Calculated properties

PBE0@PBE run on Ga2SeS (space group R3m), sheet, 1 layer finished: computed minimum direct band gap = 3.923 eV
DFT-r2SCAN run on ordered HgS₀.₆Te₀.₄ (space group Cm, monoclinic) finished: lattice constant a = 7.570 Å, cell parameter along the b axis = 4.370 Å, c-axis length = 18.12 Å
DFT-r2SCAN run on ordered Al₀.₇₅Ga₀.₂₅N (space group P3m1, trigonal), substitutional Si on the Ga site (SiGa) (site 1 of 2), 25% Si (remark: doubtful) finished: total spin moment per cell = 0.131 μB, highest spin magnetic moment among all atomic sites = 0.026 μB
DFT-PBEsol run on inverse spinel magnesium gallate (space group Imma, orthorhombic), substitutional Zn on the Ga site (ZnGa) (6-fold site), 1 in 8 finished: substitution energy = 3.0 eV
SevenNet-l3i5 (machine-learned potential) run on SrBiSbO₆ (space group P312, trigonal) finished: formation energy = -1.6 eV/atom
rev-vdW-DF2 run on α-germanium monoselenide (space group Pnma, orthorhombic), sheet, 3 layers finished: E_vac − E_CBM = 3.8 eV [experiment: GeSe (Pnma): electron affinity = 4.27 eV (ionisation energy less the band gap)]
PET-OMat-S (machine-learned potential) run on YSc₂InGa₂N₆ (space group Cm, monoclinic) finished: cell volume per atom = 12 Å³ per atom
DFT-PBEsol run on Nb3Mo3C5N (space group P31m), Bi substituting for Nb, 16.7% Bi finished: density of states N(E) averaged over approximately E_F ± 0.4 eV = 0.460 states/eV per atom
DFT-r2SCAN run on zirconium diselenide (space group P2₁/c, monoclinic), substitutional Nb on the Zr site (NbZr), 6.25% Nb finished: lattice constant a = 6.450 Å, cell parameter along the b axis = 6.701 Å, c-axis length = 6.686 Å, average bond length at the dopant site (7 nearest neighbors) = 2.703 Å, relative variation of the volume per atom = -0.224 %
DFT-PBE run on Ge2S3Se, Te substituting for S (site 2 of 3) in a sheet, 1 in 18 (remark: doubtful) finished: E_vac − E_CBM = 5.8 eV
PBE0@PBE run on NaCl-type calcium selenide finished: computed E_gap = 3.8 eV [experiment: band gap = 3.85 eV (NaCl type, single crystal, 2 K, indirect, X conduction band to Gamma valence band)]
DFT-PBE run on Hf₂CSi(1 0 0) (space group Pmn2₁, orthorhombic), 8.0 Å film finished: work function φ = 3.7 eV
DFT-PBE run on Bi2FeAlO6 (space group R3) finished: lattice constant a = 5.539 Å, c-axis length = 13.85 Å
rVV10 run on Hf₂S₂SeTe (space group P3m1, trigonal), neutral Hf vacancy defect (VHf) (6-fold site), 24-atom cell (remark: doubtful: the cell, or its vacuum, may be too small for this result) finished: mean radial shift ⟨Δr⟩ of the defect's first neighbours (negative if inward) = 0.205 Å, largest displacement magnitude among host-lattice atoms = 1.046 Å
DFT-PBE run on BiSb₃S₂Te₄(0 1 0) (space group Cm, monoclinic), 6.3 Å film (remark: doubtful: the cells may differ in a second way, such as a distortion that only some of them made, so their differences needn't come from the stated change) finished: E_vac − E_CBM = 4.1 eV
DFT-PBEsol run on strontium copper tellurate (space group I4/m, tetragonal), substitutional N on the O site (NO) (5-fold site), 8.33% N finished: lattice constant a = 5.415 Å, c-axis length = 8.543 Å, mean separation between the doped site and its nearest neighbour (NN) = 1.975 Å, relative variation of the volume per atom = 0.065 %